Simulation summary

| crystal | symmetry | system | experimental value | functional | remark | result |
|---|---|---|---|---|---|---|
| CdIn2Se2Te2 | C2, No. 5 | uniaxial [100] strain of +3%, laterally clamped | - | PBE | - | me* 0.11 m_e |
| W2Mo2Se3STe4 | - | sheet | - | PBE | - | me* 0.66 m_e |
| kieserite-type MgH2SeO5 | C2/c, No. 15 | +3% axial strain in the [010] direction | - | PBE | - | unit-cell edge length a 6.919 Å; b-axis length 8.551 Å; cell length c 7.695 Å; crystal density 3.002 g/cm³; mean nearest-neighbour (NN) spacing 1.488 Å; shortest Se nearest-neighbour distance 1.659 Å |
| L21 MnFe2Al | - | +1.6% axial strain in the [110] direction | unstrained MnFe2Al (Fm-3m): saturation moment per atom = 0.395 μB (magnetization) | PBEsol | not the ground state | total magnetic moment per atom 0.51 μB per atom |
| Fe2ScIn3S8 (iron scandium indium sulfide) | R-3m, No. 166 | under biaxial strain of +1.5% in the (0001) plane | - | PBE | - | unit-cell edge length a 7.664 Å; cell length c 18.02 Å; crystal density 4.116 g/cm³; mean nearest-neighbour (NN) spacing 2.430 Å; shortest S nearest-neighbour distance 2.325 Å; d_max from S to its first coordination shell 2.678 Å |
| La3FeAl2O9 (lanthanum iron aluminum oxide) | P4/mmm, No. 123 | - | - | PBE | - | D(E) averaged from about 0.4 eV below to about 0.4 eV above EF 0.189 states/eV per atom; spin polarisation in the vicinity of the Fermi level -59.28 % |
| Ta-Co-Mo compound TaCoMo | P3m1, No. 156 | - | - | RPBE | doubtful: it includes the strain energy of another functional's geometry | formation energy from the elements 0.16 eV per atom |
| In2AlPAs2 | Cm, No. 8 | - | - | vdW-DF | - | me* 0.08 m_e |